Calculated properties

compound; space group; system; functional; remark; result; experiment
DyNi3Au2; P6/mmm; -; GGA-PBE; -; mean atomic volume 16.2 Å^3/atom; -
LaFeO2S; P4/mmm; -; GGA-PBE; -; E_form -1.71 eV per atom; -
MgScAlO4; R3m; at 4 GPa; GGA-PBEsol; -; change in cell volume -2.164 %; -
laitakarite (Bi4Se3); R-3m; +1.6% biaxial strain in the (0001) plane; GFN1-xTB (tight binding); -; mean atomic volume 27.6 Å^3/atom; unstrained Bi4Se3 (R-3m): volume = 30.08 Å³/atom (diffraction)
ZrNbN2; P-1, triclinic; -; r²SCAN; -; mean atomic volume 11.3 Å^3/atom; -
Na3Ni3CrO8; R-3m, rhombohedral; -; PBE+U; -; net magnetization 0.33 μB/atom; -
NaTaN2; R-3m, rhombohedral; +4.5% biaxial strain in the (0001) plane, other dimensions held; HSE06@PBE; -; computed band-gap energy 2.60 eV; -
Ga7N2P5; R3m, rhombohedral; -; GGA-PBEsol; -; "unit cell dimension a 3.671 angstrom; c-axis lattice parameter 62.96 angstrom; mass per unit volume 4.548 g/cm3; average distance from each atom to its closest neighbor 2.185 angstrom; minimum distance from Ga to its nearest neighbors 1.934 angstrom; maximum first-shell Ga–neighbour separation r_max 2.347 angstrom"; -
Zr3Si3N8; R3, rhombohedral; -2.4% biaxial strain in the (0001) plane; GGA-PBEsol; -; computed direct gap Eg,dir 2.537 eV; -
Ga3P2As; P3m1; -; r2SCAN+D3(BJ); -; "softest optical mode frequency at q = 0 (negative if unstable) 65.99 cm-1; mean clamped-ion dielectric constant 9.874"; -
M'-type YTaO4; -; at 5 GPa; GGA-PBEsol; -; computed band-gap energy 3.92 eV; YTaO4 (P2/c): optical gap = 5.1 eV (at an unstated temperature, from absorption and luminescence, on a powder)
SnSiO4; Cmmm, orthorhombic; -; GGA-PBE; -; computed direct gap Eg,dir 1.831 eV; -
monoclinic AlNbO4; C2/m, monoclinic; +0.5% uniaxial strain along [100]; PET-OMat-S+D3(BJ) (machine-learned potential); -; mean atomic volume 12.1 Å^3/atom; -
MoSeTe; P63mc, hexagonal; -; rVV10; -; "harmonic average of the effective mass of holes over crystal directions 1.135 m₀; shear modulus (VRH average) 29.20 GPa; VRH Young's modulus 72.19 GPa; single-crystal elastic constant C11 135.5 GPa; single-crystal elastic constant C12 34.97 GPa"; -
W4Se5Te3; Pm, monoclinic; -; MS2; doubtful: it includes the strain energy of another functional's geometry; E_form -0.36 eV per atom; -
ScB3N4; Imm2, orthorhombic; at 3 GPa; r2SCAN+rVV10; -; "unit cell dimension a 2.640 angstrom; b-axis lattice constant 11.69 angstrom; c-axis lattice parameter 5.081 angstrom; mass per unit volume 2.826 g/cm3; average distance from each atom to its closest neighbor 1.516 angstrom; average Sc-site bond length (3 nearest neighbors) 1.840 angstrom"; -